{"compound": "tiemannite (HgSe)", "system": "biaxially strained by +2.4% in the (111) plane", "method": "MACE-MPA-0 (machine-learned potential)", "cell volume per atom [Å³/atom]": 32.0, "expt.": "unstrained HgSe (F-43m): volume = 28.07 Å³/atom (diffraction)"}
{"compound": "PtMoSi", "space_group": "P-62m", "system": "at 3 GPa", "method": "vdW-DF-cx", "cell volume per atom [Å³/atom]": 14.5}
{"compound": "orthorhombic HfZrO4", "space_group": "Pmma", "method": "MACE-MPA-0+D3(BJ) (machine-learned potential)", "cell volume per atom [Å³/atom]": 21.4}
{"compound": "tetragonal PdAg3", "space_group": "I4/mmm", "system": "+1.5% strain applied along the [001] axis", "method": "LDA", "cell volume per atom [Å³/atom]": 15.5}
{"compound": "cubic LiCaAgAl", "space_group": "F-43m", "method": "PBE", "cell volume per atom [Å³/atom]": 20.3}
{"compound": "Sr2SnZrO6", "space_group": "I4/m", "method": "rigid-ion Morse (force field)", "cell volume per atom [Å³/atom]": 13.7}
{"compound": "orthorhombic CdIn2O4", "space_group": "Imma", "system": "biaxially strained by +0.75% in the (001) plane", "method": "PBEsol", "cell volume per atom [Å³/atom]": 13.9, "expt.": "unstrained CdIn2O4 (Fd-3m): volume = 13.75 Å³/atom (diffraction)"}
{"compound": "MoNbSe4", "space_group": "P-6m2", "system": "-0.8% biaxial strain in the (0001) plane", "method": "PBE+D3(BJ)", "cell volume per atom [Å³/atom]": 20.1}
{"compound": "CsRbAgInI6", "space_group": "F-43m", "method": "PET-MAD-S 1.6 (machine-learned potential)", "cell volume per atom [Å³/atom]": 41.3}
{"compound": "trigonal ZrTa2C3", "space_group": "P-3m1", "method": "MACE-MPA-0 (machine-learned potential)", "cell volume per atom [Å³/atom]": 11.7}
{"compound": "Sc2O2Se", "space_group": "I4/mmm", "method": "AM05", "cell volume per atom [Å³/atom]": 14.5}
{"compound": "cubic Sr2AlBiO6", "space_group": "Fm-3m", "method": "MACE-MPA-0 (machine-learned potential)", "cell volume per atom [Å³/atom]": 13.2}
{"compound": "trigonal CaGaGeH", "space_group": "P3m1", "system": "biaxially strained by +1% in the (0001) plane", "method": "r2SCAN", "cell volume per atom [Å³/atom]": 17.8, "expt.": "unstrained CaGaGeH (P3m1): volume = 17.90 Å³/atom (diffraction)"}
{"compound": "trigonal VSn3S4Se4", "space_group": "P-3m1", "system": "-1% strain applied along the [1-100] axis", "method": "PBE+D3(BJ)", "cell volume per atom [Å³/atom]": 22.3}
{"compound": "fcc Ti", "method": "PBEsol", "cell volume per atom [Å³/atom]": 16.7, "expt.": "Ti (P63/mmc): volume = 17.64 Å³/atom (diffraction)"}
{"compound": "tetragonal Mn3PtO", "space_group": "P-4m2", "system": "+1.6% strain applied along the [110] axis", "method": "r2SCAN", "cell volume per atom [Å³/atom]": 13.5}
{"compound": "Ga3AlPSb3", "space_group": "P3m1", "method": "PBE", "cell volume per atom [Å³/atom]": 27.8}
{"compound": "wurtzite GaP", "system": "biaxially strained by -0.75% in the (0001) plane", "method": "PBE+D3", "cell volume per atom [Å³/atom]": 20.7, "expt.": "unstrained GaP (F-43m): volume = 20.24 Å³/atom (diffraction)"}
{"compound": "rutile SnO2", "space_group": "P42/mnm", "system": "at 4 GPa", "method": "WC", "cell volume per atom [Å³/atom]": 12.3, "expt.": "SnO2 (P42/mnm) at ambient pressure: volume = 11.92 Å³/atom (diffraction)"}
{"compound": "TaNb6N7", "space_group": "P-6m2", "system": "+2.4% biaxial strain in the (0001) plane", "method": "MACE-MPA-0 (machine-learned potential)", "cell volume per atom [Å³/atom]": 11.3}
{"compound": "LaYAl2O6", "space_group": "P4/mmm", "system": "at 1.5 GPa", "method": "MACE-MPA-0+D3(BJ) (machine-learned potential)", "cell volume per atom [Å³/atom]": 10.4}
{"compound": "cubic Ag2HgBi", "space_group": "F-43m", "method": "PET-MAD-S 1.6 (machine-learned potential)", "cell volume per atom [Å³/atom]": 22.7}
{"compound": "trigonal Ga4Te2SeS", "space_group": "P3m1", "system": "P3m1 atomic arrangement with 12% mixed pairs", "method": "PBE+D3(BJ)", "cell volume per atom [Å³/atom]": 26.3}
{"compound": "RbPbI2Br", "space_group": "Pmmm", "system": "at 1.5 GPa", "method": "PET-OMAD-S+D3(BJ) (machine-learned potential)", "cell volume per atom [Å³/atom]": 37.4}